According to GGA-PBE, CaTiO2Se in Amm2 has a computed band-gap energy of 1.70 eV.
At the GLLB-SC level, CsO₃Cl in R3m, rhombohedral (+0.75% (112̄0) biaxial strain) shows a computed lowest direct bandgap of 8.319 eV.
According to GGA-PBE, a sheet of Hf3SnS8 (remark: doubtful: the gap is so narrow that the bands may be crossed or inverted) has a computed band-gap energy of 0.12 eV.
At the PET-OMat-S (machine-learned potential) level, RbKDy2S4 in C2/m shows a lowest zone-centre optic mode frequency (negative when imaginary) of 69.51 cm⁻¹.
According to MS2, SnTi₂O₆ in C222, orthorhombic has a computed band-gap energy of 3.89 eV.
At the GGA-PBE level, CdZn5O6 in P3m1 (at 4 GPa) shows a (V − V_0)/V_0 of -3.075 %.
According to mBJ, ordered Mg₀.₇₅Zn₀.₂₅O in C2/m, monoclinic (+1% (001) biaxial strain) has a computed lowest direct bandgap of 5.172 eV.
At the DFT-LDA level, W3MoS2Te6 in Pm (at 1 GPa) shows a density of states within about 0.4 eV of the Fermi energy of 0.324 states/eV per atom.
According to r²SCAN, NiCo₃Si₈ in C2/m, monoclinic has a ΔE_f of -0.43 eV per atom.
At the MACE-MPA-0 (machine-learned potential) level, SnHfPb₂O₆ in P4/mmm, tetragonal (at a pressure of 5 GPa) shows a mean atomic volume of 13.7 Å³/atom.
At the GGA-PBEsol level, InLiO in P4/mmm shows a mean atomic volume of 13.2 Å³/atom.
At the GGA-PBEsol level, NbZrF₆ in Fm3̄m, cubic shows a mass per unit volume of 3.504 g/cc, an average nearest-neighbor distance of 2.064 Å, a unit cell dimension a of 8.268 Å and a ⟨d_NN⟩ (Nb site, 6-fold coordination) of 2.070 Å.
According to rev-vdW-DF2, Ge2Au2Te5 in P-3m1 (-2.4% uniaxial strain along [1-100]) has a unit cell dimension a of 4.126 Å, a unit-cell edge length c of 15.36 Å, a mass per unit volume of 8.503 g/cc, an average nearest-neighbor distance of 2.877 Å, a min. Te–1NN distance of 2.821 Å and a distance from Te to its farthest first-shell neighbor of 3.198 Å.
At the GGA-PBE level, AlGaScN₃ in I4mm, tetragonal (remark: doubtful) shows a m_e* of 0.28 m0.
At the GGA-PBEsol level, Mg₃PAs in Cmme, orthorhombic shows a distance from Mg to its farthest first-shell neighbor of 2.678 Å.
According to r²SCAN, InAl₂Sc₃N₆ in Pmm2, orthorhombic has a ΔE_f of -1.47 eV per atom.
According to GGA-PBEsol, lithium tantalate (LiTaO₃) in Cmcm, orthorhombic (-1% (100) biaxial strain) has a unit cell dimension a of 6.645 Å, a cell length b of 7.451 Å, a unit-cell edge length c of 5.579 Å, a mass per unit volume of 5.672 g/cc, an average nearest-neighbor distance of 1.893 Å and a min. Li–1NN distance of 1.930 Å. Experimentally, unstrained LiTaO3 (trigonal, R3c) has a density of 7.454 g/cm³ (298 K, X-ray density).
According to GGA-PBEsol, MgIn3 in Pm-3m (on the lattice of NaIn3) has a bulk modulus B of 40 GPa.
According to GGA-PBE, manganese monoxide (MnO) in R3̄m, rhombohedral (-2% (0001) biaxial strain) has a mean atomic volume of 10.7 Å³/atom. When unstrained MnO (Fm-3m) is measured, the volume is 10.97 Å³/atom (diffraction).
At the DFT-LDA level, silver aluminium telluride (AgAlTe₂) in I4̄2d, tetragonal (-1.5% uniaxial strain parallel to [100]) (remark: doubtful) shows a static k value of 10.9.
According to PET-OMat-S (machine-learned potential), TaZr₅C₄ in P3m1, trigonal (remark: without LO-TO splitting) has a maximum zone-center phonon frequency (no LO-TO splitting) of 587 cm⁻¹.
At the GGA-PBEsol level, C38-type manganese aluminum germanide (-1% uniaxial strain parallel to [001]) shows a net magnetic moment μ of 0.57 Bohr magnetons per atom. As measured, unstrained MnAlGe (Cu2Sb type, P4/nmm) has a saturation moment per atom of 0.567 μB.
According to GGA-PBEsol, 21R-silicon carbide in R3m, rhombohedral (+1.5% uniaxial strain parallel to [0001]) has a mean atomic volume of 10.5 Å³/atom. In experiments on unstrained SiC (P3m1), the volume is 10.34 Å³/atom (diffraction).
At the GGA-PBE level, TiSnPb₂O₆ in P4/mmm, tetragonal shows an average nearest-neighbor distance of 2.164 Å, a unit cell dimension a of 5.707 Å and a unit-cell edge length c of 4.058 Å.